DFT results

r2SCAN+rVV10 run on Tl2InCl3 [Cmcm, no. 63] finished: mean atoms-in-molecules (AIM) basin volume for Tl = 30.9 Å^3, mean atoms-in-molecules (AIM) basin volume for In = 30.7 Å^3, mean atoms-in-molecules (AIM) basin volume for Cl = 29.8 Å^3
r²SCAN run on Ba6Pt2Ag [R3] finished: Drude plasma frequency = 1.81 eV, RMS Fermi velocity = 2.60 ×10⁵ m/s, ρλ = 42.3 ×10⁻¹⁶ Ω m², plasma frequency along the direction where it is lowest = 1.66 eV, highest plasma frequency ω_p in any direction = 2.07 eV, ρ × λ (best axis) = 33.0 ×10⁻¹⁶ Ω m²
r²SCAN run on YRhZn2 [Cmcm] finished: formation energy = -0.6 eV atom⁻¹
r²SCAN run on Y2Pt2Al [Immm, no. 71] finished: average Y Bader charge = 1.70 e, average Pt Bader charge = -2.28 e, average Al Bader charge = 1.16 e
r2SCAN+U run on ZnGaCrO4 [Imma] finished: m_e* = 0.35 mₑ
r²SCAN run on Tm2NiAs2 [P6_3/mmc, no. 194] finished: unscreened Drude plasma energy = 2.14 eV, minimum Drude plasma frequency over polarization directions = 1.72 eV, energy of the lowest plasmon mode = 0.57 eV, energy width of the transparent range above the plasmon = 0.00 eV, total solar absorptance of an opaque surface = 57 %, daylight transmittance of a 10 nm film = 36 %
r²SCAN run on LaCu2Si2 [I4/mmm, no. 139] finished: principal EFG component V_zz at the La site = 2.59 ×10²¹ V/m², EFG asymmetry parameter η at the La site = 0.00, absolute value of the nuclear quadrupole coupling constant of lanthanum = 12.9 MHz, highest nuclear quadrupole resonance frequency of lanthanum = 2.77 MHz, principal EFG component V_zz at the Cu site = -1.47 ×10²¹ V/m², EFG asymmetry parameter η at the Cu site = 0.00
r²SCAN run on Nd3Rh4Sn13 [Pm-3n, no. 223] finished: mean atomic volume = 23 Å³ per atom; vs lab value: volume 22.64 Å³/atom (diffraction)
r2SCAN+rVV10 run on SiAsS3 [C2/m, no. 12] finished: average Si Bader charge = 2.64 e, average As Bader charge = 0.67 e, average S Bader charge = -1.10 e
r²SCAN run on Ti2VTe4 [Cm, no. 8] finished: average Ti Bader charge = 1.39 e, average V Bader charge = 1.09 e, average Te Bader charge = -0.97 e
r²SCAN run on Ba2PdPt [P21/m] (remark: metallic, and in good metals electrons carry most of the heat) finished: bulk-to-shear modulus ratio = 2.41, v_l = 2.77 km s⁻¹, v_t = 1.43 km s⁻¹, mean sound velocity v_m = 1.60 km s⁻¹, Debye characteristic temperature = 153 K, minimum lattice thermal conductivity κ_min = 0.32 W/(m·K)
r²SCAN run on Nb3Al2N [P4_132, no. 213] (remark: metallic, and in good metals electrons carry most of the heat) finished: bulk-to-shear modulus ratio = 1.70, v_l = 7.49 km s⁻¹, v_t = 4.30 km s⁻¹, mean sound velocity v_m = 4.78 km s⁻¹, Debye characteristic temperature = 583 K, minimum lattice thermal conductivity κ_min = 1.5 W/(m·K)
r²SCAN run on Ba3Au2Ge2 [Immm, no. 71] finished: Ba 5d projected DOS at the Fermi level (states/eV per Ba atom) = 0.55, Au 5d projected DOS at the Fermi level (states/eV per Au atom) = 0.036, Ge 4s projected DOS at the Fermi level (states/eV per Ge atom) = 0.019, Ge 4p projected DOS at the Fermi level (states/eV per Ge atom) = 0.60
r²SCAN run on MgAg2 [I4/mmm] finished: formation energy = -0.1 eV atom⁻¹
r²SCAN run on Hf4SnC3 [P6_3/mmc, no. 194] finished: principal EFG component V_zz at the Sn site = -28.1 ×10²¹ V/m², EFG asymmetry parameter η at the Sn site = 0.00
HSE06 run on Ga2HfF6 [P4_2/mnm, no. 136] finished: calculated direct band gap = 5.13 eV, calculated band gap with SOC = 4.75 eV, calculated minimum direct band gap with spin-orbit coupling = 5.12 eV